{"compound": "LiSnTeSe", "space_group": "R3m", "system": "Br_Se, 14.3% Br doping", "method": "DFT (PBE)", "average DOS within approximately ±0.4 eV of the Fermi level [states/eV per atom]": 0.355}
{"compound": "SrAlGe", "space_group": "P-6m2", "system": "neutral Sr vacancy, 24-atom cell", "method": "DFT (LDA)", "average DOS within approximately ±0.4 eV of the Fermi level [states/eV per atom]": 0.325}
{"compound": "kotulskite (PdTe)", "space_group": "P63/mmc", "system": "neutral Pd interstitial, 32-atom cell", "method": "DFT (PBE)", "average DOS within approximately ±0.4 eV of the Fermi level [states/eV per atom]": 0.516}
{"compound": "Pt4GeSi", "space_group": "C2/m", "system": "neutral Pt_Ge, cell size N_atoms = 24", "method": "vdW-DF-C09", "average DOS within approximately ±0.4 eV of the Fermi level [states/eV per atom]": 0.384}
{"compound": "cubic Laves phase ZrMn2", "method": "DFT (LDA)", "average DOS within approximately ±0.4 eV of the Fermi level [states/eV per atom]": 1.190, "spin polarization near the Fermi level [%]": 29.37, "largest atomic spin magnetic moment [μB]": 0.904}
{"compound": "BaSrSi4", "space_group": "P2/m", "system": "neutral V_Ba, cell size N_atoms = 24", "method": "DFT (PBEsol)", "average DOS within approximately ±0.4 eV of the Fermi level [states/eV per atom]": 0.354}
{"compound": "ThNi2", "space_group": "Fd-3m", "method": "DFT (LDA)", "average DOS within approximately ±0.4 eV of the Fermi level [states/eV per atom]": 1.026}
{"compound": "ScNi2", "space_group": "Fd-3m", "system": "neutral V_Ni, cell size N_atoms = 24", "method": "DFT (r2SCAN)", "average DOS within approximately ±0.4 eV of the Fermi level [states/eV per atom]": 0.770}
{"compound": "Zr2TiN3", "space_group": "P-3m1", "method": "r2SCAN+D3(BJ)+SOC", "average DOS within approximately ±0.4 eV of the Fermi level [states/eV per atom]": 0.336}
{"compound": "MoSiC2", "space_group": "P-4m2", "system": "Sb_Mo, on 1 of 8 sublattice sites", "method": "DFT (LDA)", "average DOS within approximately ±0.4 eV of the Fermi level [states/eV per atom]": 0.584}
{"compound": "TiS2", "system": "ultrathin sheet", "method": "DFT (LDA)", "average DOS within approximately ±0.4 eV of the Fermi level [states/eV per atom]": 0.191}
{"compound": "Hf5Nb3C8", "space_group": "P4/mmm", "method": "LDA (VWN)", "average DOS within approximately ±0.4 eV of the Fermi level [states/eV per atom]": 0.251}
{"compound": "MoTaS2Se2", "space_group": "P-6m2", "system": "As_S, on 1 of 8 sublattice sites", "method": "r2SCAN+rVV10", "average DOS within approximately ±0.4 eV of the Fermi level [states/eV per atom]": 0.388}
{"compound": "TaW2Si6", "space_group": "C2/m", "system": "vanadium-on-Ta substitution, on 1 of 5 sublattice sites", "method": "r2SCAN+D3(BJ)-ATM", "average DOS within approximately ±0.4 eV of the Fermi level [states/eV per atom]": 0.220}
{"compound": "AlB2-type LuSi2", "method": "PBE+D3", "average DOS within approximately ±0.4 eV of the Fermi level [states/eV per atom]": 0.475}
{"compound": "HfZrSeTe3", "space_group": "P3m1", "method": "PBE+D3(BJ)", "average DOS within approximately ±0.4 eV of the Fermi level [states/eV per atom]": 0.287}
{"compound": "HfNbCN", "space_group": "R3m", "system": "O_C, on 1 of 7 sublattice sites", "method": "r2SCAN+SOC", "average DOS within approximately ±0.4 eV of the Fermi level [states/eV per atom]": 0.333}
{"compound": "GeFe2O4", "space_group": "Fd-3m", "method": "DFT (LDA)", "average DOS within approximately ±0.4 eV of the Fermi level [states/eV per atom]": 0.481, "spin polarization near the Fermi level [%]": -88.83, "largest atomic spin magnetic moment [μB]": 3.513, "expt.": "ordered moment = 3 μB (for Fe, give or take 0.1, in a non-coplanar order with six propagation vectors, by neutron diffraction, on a single crystal)"}
{"compound": "GeSb2Te4", "space_group": "R-3m", "system": "Al_Ge, on 1 of 4 sublattice sites", "method": "TPSS", "average DOS within approximately ±0.4 eV of the Fermi level [states/eV per atom]": 0.448}
{"compound": "TaMoC2", "space_group": "P-6m2", "method": "DFT (PBEsol)", "average DOS within approximately ±0.4 eV of the Fermi level [states/eV per atom]": 0.490}
{"compound": "PtHg4", "space_group": "Im-3m", "method": "DFT (PBE)", "average DOS within approximately ±0.4 eV of the Fermi level [states/eV per atom]": 0.204}
{"compound": "half-Heusler LuPtBi", "space_group": "F-43m", "method": "DFT (LDA)", "average DOS within approximately ±0.4 eV of the Fermi level [states/eV per atom]": 0.085}
{"compound": "NbSe2", "space_group": "P63/mmc", "method": "optB86b-vdW", "remark": "doubtful", "average DOS within approximately ±0.4 eV of the Fermi level [states/eV per atom]": 0.715}
{"compound": "TiTaAl4", "space_group": "Imma", "method": "DFT (PBE)", "average DOS within approximately ±0.4 eV of the Fermi level [states/eV per atom]": 0.466}